DFT results

compound	symmetry	case	functional	remark	cell volume per atom [Å³/atom]	measured
tetragonal V₂RuFe	P4/mmm, no. 123	-	RPBE	-	13	-
monoclinic WGeSi	C2/m, no. 12	-	DFT (r2SCAN)	-	14	-
beta-tin nitride	-	-1.5% [0001] uniaxial strain	PET-MAD-S 1.6 (machine-learned potential)	-	17	-
trigonal Cd₅MgS₅Se	P3m1, no. 156	-	DFT-PBEsol	-	25	-
trigonal LiCuSn₂	P3̄m1, no. 164	-	MACE-MPA-0 (machine-learned potential)	-	21	-
trigonal Au₂In₆Sn	P3̄m1, no. 164	(0001) in-plane biaxial strain of -2.4%	DFT-PBEsol	-	25	-
cubic Ba₃NP	Pm3̄m, no. 221	-	DFT-PBEsol	-	31	-
Ti3Ni3GeSi2	P-62m	at 12 GPa	DFT-PBEsol	-	12	-
HfSnSSe3	P3m1	+2% biaxial strain in the (0001) plane	r2SCAN+D3(BJ)	-	26	-
orthorhombic Co₃NiSi₈	Cmmm, no. 65	-	GFN1-xTB (tight binding)	-	14	-
cubic Ge₂Si	Fm3̄m, no. 225	-	SevenNet-l3i5 (machine-learned potential)	-	20	-
rhombohedral ordered Na₀.₇₅Li₀.₂₅I	R3̄m, no. 166	-	PET-MAD-S 1.6 (machine-learned potential)	-	32	-
rhombohedral ordered YIn₀.₅Ga₀.₅O₃	R3, no. 146	-	DFT (r2SCAN)	-	13	-
tetragonal Fe₆PtNi₅	P4/mmm, no. 123	+0.8% [110] uniaxial strain	EAM (force field)	-	12	-
lepidocrocite (HFeO₂)	Cmcm, no. 63	external pressure of 10 GPa	DFT (r2SCAN)	not the ground state; doubtful: the cell's symmetry or starting geometry may have kept it from a lower structure	8	HFeO2 (Cmcm) at ambient pressure: volume = 9.26 Å³/atom (diffraction)
monoclinic In₂AlN₂As	Pm, no. 6	-	PET-OMat-S (machine-learned potential)	-	18	-
HfZrCl8	P-1	-	PBE+D3(BJ)	-	27	-
SnSTe	P-6m2	-	rVV10	-	28	-
rhombohedral CuBiSe₂	R3̄m, no. 166	-	SevenNet-0 (machine-learned potential)	-	23	-
beta-SnSe	Cmcm	+0.75% biaxial strain in the (010) plane	DFT (LDA)	-	26	unstrained SnSe (Fm-3m): volume = 27.27 Å³/atom (diffraction)
Pt8GeSi7	Cm	+0.5% biaxial strain in the (010) plane	PET-OMAD-S (machine-learned potential)	-	15	-
NaCl-type cadmium telluride	-	-	DFT-PBE	-	29	CdTe (F-43m): volume = 34.01 Å³/atom (diffraction)
cubic Cs₂MoNaF₆	Fm3̄m, no. 225	(111) in-plane biaxial strain of +2.4%	DFT (r2SCAN)	-	18	-
tetragonal Ba₃Si₂	P4₃2₁2, no. 96	-	DFT (LDA)	-	31	-